Computed values

HSEsol predicts that Fe7 Pd3 (C2/m, monoclinic) (ferromagnetic) has a calculated band gap of 0.00 eV.
PBEsol+DMFT gives Hf3 N1 V1 (C2/m, monoclinic) a calculated band gap of 0.00 eV.
DFT (r2SCAN) predicts that chalcopyrite copper gallium sulfide (-3.6% biaxial strain parallel to (110)) has a calculated band gap of 1.46 eV. When unstrained CuGaS2 (I-42d) is measured, the band gap is 2.43 eV.
DFT (r2SCAN) predicts that Ag4 Mg8 Pd2 Si1 Sn1 (C2/m, monoclinic) (pressure: 6 GPa) has a calculated band gap of 0.00 eV.
DFT (PBEsol) predicts that AuSn4InSb4 (P2) (at 3 GPa) has a calculated band gap of 0.00 eV.
HSE06@PBE gives Ba2BiTaO6 (R-3) (at 9 GPa) a calculated band gap of 3.43 eV. Experimentally, Ba2BiTaO6 (R-3) has a band gap of 3.2 eV (film, 40 nm, optical absorption).
hybrid DFT (HSE06) gives Al2 N5 Sc2 Y1 (C2/m, monoclinic) a calculated band gap of 1.87 eV.
hybrid DFT (HSE06) predicts that B6 Co2 Hf1 Ti1 (C2/m, monoclinic) has a calculated band gap of 0.00 eV.
HSE06+D3(BJ) gives Ta2MoS5Se (Cm) a calculated band gap of 0.00 eV.
MS0 gives Ti4Ag3AuZn8 (I4/mmm) a calculated band gap of 0.00 eV.
DFT (PBEsol) predicts that CsTlSnF6 (P312) has a calculated band gap of 4.50 eV.
DFT (PBEsol) gives Cl6 Fr2 Te1 (Fm-3m, cubic) (+0.8% biaxial strain parallel to (110)) a calculated band gap of 2.65 eV.
B1WC gives O3 Sr1 (P-42₁m, tetragonal) a calculated band gap of 4.30 eV.
hybrid DFT (HSE06) predicts that Bi1 Cu2 Ni6 Sb1 Sn4 (P1, triclinic) has a calculated band gap of 0.00 eV.
MGGAC gives CH3N3O2S (P-1) (at 1.5 GPa) a calculated band gap of 4.78 eV.
TM gives Al2 Nb1 Ni4 Sc1 (P-6m2, hexagonal) a calculated band gap of 0.00 eV.